DFT results

r²SCAN+D3(BJ) predicts that lithium iodide (P63/mmc, hexagonal) has an atomic volume of 26.4 Å3/atom. Measurements on LiI (Fm-3m) find a volume of 27.00 Å³/atom (diffraction).
r2SCAN meta-GGA predicts that Si3CGe2 (Imm2) (at 6 GPa) has an atomic volume of 16.1 Å3/atom.
r2SCAN meta-GGA gives SbTaO4 (Cmc21, orthorhombic) an atomic volume of 13.8 Å3/atom. Experimentally, SbTaO4 (Pnna) has a volume of 13.37 Å³/atom (diffraction).
r²SCAN+rVV10 predicts that Pb6SSeTe4 (Cm, monoclinic) (biaxially strained by -1% in the (100) plane) has an atomic volume of 31.4 Å3/atom.
PET-OMat-S (machine-learned potential) predicts that Mg4AuCu2Al (C2/m, monoclinic) (remark: doubtful) has an atomic volume of 17.0 Å3/atom.
r2SCAN meta-GGA predicts that SnGe3S4 (R-3m) has an atomic volume of 20.8 Å3/atom.
SevenNet-0 (machine-learned potential) gives AuRhS2 (P63/mmc, hexagonal) an atomic volume of 20.3 Å3/atom.
rVV10 gives Hf2ReS3Se3 (Cm, monoclinic) (biaxially strained by +0.5% in the (001) plane) an atomic volume of 22.5 Å3/atom.
GGA-PBEsol predicts that face-centered cubic palladium (biaxially strained by -0.75% in the (111) plane) has an atomic volume of 14.4 Å3/atom. When unstrained Pd (Fm-3m) is measured, the volume is 14.71 Å³/atom (diffraction).
r²SCAN+rVV10 predicts that AgCuSe6 (C2/m, monoclinic) (biaxially strained by +2% in the (100) plane) has an atomic volume of 24.9 Å3/atom.
rev-vdW-DF2 predicts that WPtTe4 (P2/m, monoclinic) has an atomic volume of 26.2 Å3/atom.
DFT-LDA gives LiBiS (P21/m) an atomic volume of 23.1 Å3/atom.
rVV10 predicts that C14H14N4O6 (P-1, triclinic) (uniaxially strained by +1.2% along [010]) has an atomic volume of 8.8 Å3/atom. Measurements on unstrained C14H14N4O6 (P-1) find a volume of 9.09 Å³/atom (100 K, diffraction).
PET-MAD-S 1.6 (machine-learned potential) gives Be2ZnCd2SSe4 (Cm) (P1 order with 50% unlike pairs) an atomic volume of 21.9 Å3/atom.
DFT-LDA predicts that osmium tetroxide (C2/c, monoclinic) (pressure: 1.5 GPa) has an atomic volume of 13.1 Å3/atom. Experiment gives OsO4 (C2) at ambient pressure a volume of 16.43 Å³/atom (diffraction).
GFN1-xTB (tight binding) gives ZrW4Se10 (P-3m1, trigonal) an atomic volume of 19.2 Å3/atom.
r2SCAN meta-GGA gives RbKCuAs (P21/m, monoclinic) an atomic volume of 29.4 Å3/atom.
HSE06 hybrid DFT predicts that CoPb2 (C2/m, monoclinic) (remark: doubtful: it relaxed to a cell whose proportions differ from the given one's by over 8%) has an atomic volume of 24.3 Å3/atom.
rVV10 gives C8H18N2O4 (C2/m, monoclinic) an atomic volume of 8.1 Å3/atom. Measurements on it find a volume of 8.38 Å³/atom (298 K, diffraction).
GGA-PBEsol predicts that Mn2MoN (R3m, rhombohedral) (biaxially strained by -1% in the (11-20) plane) has an atomic volume of 10.3 Å3/atom.
PBEsol+D3 predicts that SrGaSiH (P3m1, trigonal) has an atomic volume of 17.9 Å3/atom. In experiments on it, the volume is 19.00 Å³/atom (diffraction).
SevenNet-l3i5 (machine-learned potential) predicts that LaNi2In (P63/mmc, hexagonal) has an atomic volume of 20.0 Å3/atom.
PET-OMat-S (machine-learned potential) gives TiNb2TaC4 (P2/m, monoclinic) an atomic volume of 11.1 Å3/atom.
GGA-PBEsol predicts that Co5Cu3 (Pmm2, orthorhombic) has an atomic volume of 10.8 Å3/atom.
GFN1-xTB (tight binding) gives Sn2Si5C (I-4, tetragonal) an atomic volume of 20.2 Å3/atom.
r2SCAN meta-GGA gives SnSi7C3Ge5 (R3m) an atomic volume of 17.7 Å3/atom.
MACE-MPA-0 (machine-learned potential) gives AuCuSb2O2Se2 (P-4m2, tetragonal) an atomic volume of 17.9 Å3/atom.
r2SCAN meta-GGA gives ordered Mg0.5Cd0.5Se0.25Te0.75 (Amm2, orthorhombic) an atomic volume of 32.6 Å3/atom.
PET-OMat-S (machine-learned potential) gives TiPtRu2 (P21/m, monoclinic) an atomic volume of 14.6 Å3/atom.
r²SCAN+D3(BJ) predicts that B3N2P (Fmm2, orthorhombic) (pressure: 1 GPa) has an atomic volume of 11.2 Å3/atom.
OFR2 predicts that RbMgCuTe2 (I-4m2, tetragonal) (uniaxially strained by +2% along [110]) has an atomic volume of 29.0 Å3/atom.
r2SCAN meta-GGA predicts that LaWO4 (I41/a, tetragonal) has an atomic volume of 14.3 Å3/atom.